Na2HOCl (P4mm) | rVV10 | minimum optical phonon frequency ω_min at the Γ point (imaginary modes negative) 84.05 cm-1
rocksalt CdO, biaxial ε_∥ = +1.2%, (001) plane | HSE (remark: doubtful) | calculated electronic band gap 0.83 eV; vs expt.: unstrained CdO (Fm-3m): optical gap 2.1 eV (mostly optical gaps, may exceed electronic gap)
CsScTe2 (P63/mmc, no. 194) | HSEsol | volume per atom 34.6 Å^3/atom
SrZnAsF (P4/nmm, no. 129) | r²SCAN (remark: without LO-TO splitting) | maximum zone-center phonon frequency (no LO-TO splitting) 296 cm-1
Ti3Ta2NbCu3Ru3 (Cmm2) | HSE | calculated electronic band gap 0.00 eV
NaCl-type SrO, +0.5% strain applied along the [110] axis | LDA | volume per atom 16.4 Å^3/atom; vs expt.: unstrained SrO (Fm-3m): volume 17.01 Å³/atom (diffraction)
LiNaNb2O6 (Pmm2) | LDA (remark: doubtful) | reciprocal of the direction-averaged inverse hole effective mass 1.721 m_0
MgTi2O4 (Fd-3m), +1% uniaxial strain along [001] | r²SCAN+rVV10 | electronic DOS in a window of about ±0.4 eV centered on the Fermi energy 0.591 states/eV per atom
Ga3Al2N5 (I-4m2, no. 119), P = 6 GPa | PET-OMAD-S (machine-learned potential) | volume per atom 10.7 Å^3/atom
Mg5ZnS2Te4 (P3m1, no. 156) | PET-OMAD-S (machine-learned potential) | arithmetic mean of the Voigt and Reuss shear moduli 14.31 GPa | VRH Young's modulus 38.52 GPa | C11 64.95 GPa | C12 31.65 GPa | C13 27.13 GPa | C33 73.60 GPa
Co2AlGe2 (P-3m1, no. 164), biaxial ε_∥ = -1%, (0001) plane | HSEsol+SOC | electronic DOS in a window of about ±0.2 eV centered on the Fermi energy 0.237 states/eV per atom | total energy per atom referenced to zero strain 2.315 meV atom⁻¹ | mean in-plane stress σ_∥ (positive = tensile) -3.022 GPa
Rb2MnF4 (I4/mmm, no. 139) | HISS | volume per atom 17.8 Å^3/atom
Ni2CuAl (I4/mmm, no. 139), biaxial ε_∥ = -0.5%, (001) plane | HSE (remark: without LO-TO splitting) | maximum zone-center phonon frequency (no LO-TO splitting) 318 cm-1
SrMg5As4 (P-3m1, no. 164) | HSE | calculated smallest direct gap 1.921 eV
CaPdSn (P4/nmm, no. 129) | GGA-PBEsol | bulk modulus B_0 56 GPa
Rb2InBiI6 (R3, no. 146) | GGA-PBEsol | formation energy from the elements -1.05 eV per atom
ScCoC2 (P4/nmm, no. 129) | PBEsol+DMFT | maximum PM-phase persistent d-shell moment 0.080 μ_B | max. instantaneous d moment 1.415 μ_B | quasiparticle mass enhancement factor m*/m_b 1.188
Sr2Cr3As2O2 (I-4m2, no. 119), P = 12 GPa | r²SCAN | magnetic moment 0.34 μB/atom
AuGa (Pnma, no. 62) | GGA-PBEsol | minimum optical phonon frequency ω_min at the Γ point (imaginary modes negative) 49.91 cm-1
BeCdSeTe (I212121, no. 24) | HSE | calculated smallest direct gap 2.203 eV
BaHBrCl (Pm, no. 6) | HSE | cell length a 5.336 angstrom | cell length b 5.390 angstrom | lattice parameter c 7.600 angstrom | theoretical density 3.855 g/cm3 | average nearest-neighbour interatomic distance 2.515 angstrom | conventional unit-cell parameter β 90.88 deg
Sr2Bi2O7 (Imma, no. 74) | LDA (remark: doubtful: the gap is so narrow that the bands may be inverted) | reciprocal of the direction-averaged inverse hole effective mass 1.774 m_0
BaZn2AlSi (Fmm2, no. 42) | r²SCAN | electronic DOS in a window of about ±0.4 eV centered on the Fermi energy 0.313 states/eV per atom | frequency of the highest optical mode at Γ in the computed cell 315.5 cm-1
MgZnO2 (P-4m2, no. 115) | WC | calculated electronic band gap 1.65 eV; vs expt.: MgZnO2 (alloy, P63mc): band gap 4.5 eV (film)